{"formula": "MgTlBiCl₆", "sg": "P312", "case": "+2.4% biaxial strain in the (11-20) plane, other dimensions held", "xc": "HSE", "calculated Eg^dir [eV]": 4.642, "total energy per atom referenced to zero strain [meV atom⁻¹]": 3.812, "mean in-plane normal stress in the tension-positive convention [GPa]": 0.742}
{"formula": "Bi₂Se₂Te", "sg": "Immm", "measured": "Bi2Se2Te (alloy, R-3m): band gap 0.25 eV (ARPES at 10-80 K)", "xc": "HSE", "calculated Eg^dir [eV]": 0.893}
{"formula": "ZrSi2O6", "sg": "P-31m", "case": "on the lattice of ZrGe2O6", "xc": "WC", "calculated Eg^dir [eV]": 3.319}
{"formula": "ordered Ga₀.₄Al₀.₆N", "sg": "R3m", "measured": "Ga0.4Al0.6N (alloy, P63mc): band gap 5.0 eV (film, 10 K, band-edge photoluminescence peak)", "xc": "LAK", "calculated Eg^dir [eV]": 3.806}
{"formula": "MgInAlTe₄", "sg": "I4̄", "case": "-1% uniaxial strain along [100]", "xc": "GGA-PBEsol", "calculated Eg^dir [eV]": 1.361}
{"formula": "AsS₂", "sg": "C2/m", "xc": "HSEsol", "calculated Eg^dir [eV]": 1.952}
{"formula": "ZrTe₂", "sg": "P2₁/m", "xc": "HSE", "calculated Eg^dir [eV]": 0.955}
{"formula": "RbAuS", "sg": "Cmcm", "xc": "r²SCAN", "calculated Eg^dir [eV]": 2.535}
{"formula": "In₂SnF₄", "sg": "I4/mmm", "xc": "HSEsol+SOC", "calculated Eg^dir [eV]": 2.752}
{"formula": "MgAg₂GeSe₄", "sg": "I4̄", "xc": "r2SCAN+D3(BJ)-ATM", "calculated Eg^dir [eV]": 1.026}
{"formula": "Ga4P2AsSb", "sg": "P3m1", "case": "on the lattice of Al4P2AsSb", "xc": "HSE", "calculated Eg^dir [eV]": 0.265}
{"formula": "foordite (SnNb₂O₆)", "case": "-3.6% uniaxial strain along [100]", "xc": "HSE", "calculated Eg^dir [eV]": 2.580}
{"formula": "Sr₂CN₂F₂", "sg": "P3̄m1", "case": "-1% uniaxial strain along [1-100]", "xc": "HISS", "calculated Eg^dir [eV]": 5.597, "total energy per atom referenced to zero strain [meV atom⁻¹]": 0.386, "uniaxial stress σ (positive in tension) [GPa]": -0.740}
{"formula": "In3Al2P2As3", "sg": "R3m", "case": "on the lattice of In3Ga2P2As3", "xc": "GGA-PBEsol", "calculated Eg^dir [eV]": 0.563}
{"formula": "In3AlSbP3", "sg": "Pmm2", "xc": "GW (G0W0@r2SCAN)", "calculated Eg^dir [eV]": 1.261}
{"formula": "HgZn₄SSe₄", "sg": "R3m", "case": "-0.5% biaxial strain in the (10-10) plane", "xc": "CAM-B3LYP", "calculated Eg^dir [eV]": 3.651, "total energy per atom referenced to zero strain [meV atom⁻¹]": 0.436, "mean in-plane normal stress in the tension-positive convention [GPa]": -0.589}
{"formula": "CdThF6", "sg": "Fm-3m", "xc": "r²SCAN", "calculated Eg^dir [eV]": 6.954}
{"formula": "ScGaN2", "sg": "Pmc21", "case": "on the lattice of ScAlN2", "xc": "vdW-DF-cx", "calculated Eg^dir [eV]": 1.619}
{"formula": "BaSrSc₂Se₆", "sg": "Cm", "case": "on the lattice of BaSrSc2Te6", "xc": "WC", "calculated Eg^dir [eV]": 2.083}
{"formula": "wurtzite GaN", "sg": "P63mc", "case": "-1.2% uniaxial strain along [11-20]", "measured": "unstrained GaN (P63mc): band gap 3.34 eV", "xc": "DD-r2SCANH", "calculated Eg^dir [eV]": 3.523}
{"formula": "MgTe", "sg": "R3̄m", "case": "+1% biaxial strain in the (0001) plane, other dimensions held", "measured": "unstrained MgTe (F-43m): band gap 3.6 eV", "xc": "DD-r2SCANH", "calculated Eg^dir [eV]": 3.519}
{"formula": "CsRhSe₂", "sg": "P3̄m1", "xc": "GGA-PBEsol", "calculated Eg^dir [eV]": 1.059}
{"formula": "ordered AlP₀.₇₅As₀.₂₅", "sg": "Amm2", "case": "on the lattice of Ga4P3As", "xc": "GGA-PBEsol", "calculated Eg^dir [eV]": 1.285}
{"formula": "Mg₂Zn₂S₃Te", "sg": "P3m1", "case": "at 4 GPa", "xc": "r2SCAN0", "calculated Eg^dir [eV]": 2.133}
{"formula": "ordered Mg₀.₇₅Zn₀.₂₅O", "sg": "Imm2", "case": "at 12 GPa", "xc": "HSE", "calculated Eg^dir [eV]": 4.927}
{"formula": "MgCa₂F₆", "sg": "P3̄1m", "case": "-1.5% uniaxial strain along [0001]", "xc": "GGA-PBEsol", "calculated Eg^dir [eV]": 6.740}
{"formula": "LaAlSeS", "sg": "Pm", "case": "-1.6% biaxial strain in the (001) plane", "xc": "LDA", "remark": "doubtful: the gap is so narrow that the bands may be crossed or inverted", "calculated Eg^dir [eV]": 0.803}
{"formula": "V₂O₅", "sg": "Pmmn", "case": "on the lattice of Ta2O5", "measured": "unstrained V2O5 (Pmmn): smallest direct gap 2.3 eV (powder, diffuse reflectance)", "xc": "r²SCAN", "calculated Eg^dir [eV]": 1.341}
{"formula": "Cs₂RbRhF₆", "sg": "R3̄", "case": "+1.5% shear strain between [11-20] and [0001]", "xc": "r²SCAN", "remark": "doubtful: this method may have relaxed the cell to another structure than the given one", "calculated Eg^dir [eV]": 2.784}
{"formula": "ZrS₂", "sg": "P6₃mc", "case": "-4.5% biaxial strain in the (0001) plane", "xc": "rev-vdW-DF2", "calculated Eg^dir [eV]": 1.288}
{"formula": "Ca₂LiO₂Br", "sg": "R3̄m", "xc": "HISS+SOC", "calculated Eg^dir [eV]": 5.040}
{"formula": "InGaS₂Se", "sg": "Cmc2₁", "xc": "rVV10", "calculated Eg^dir [eV]": 1.103}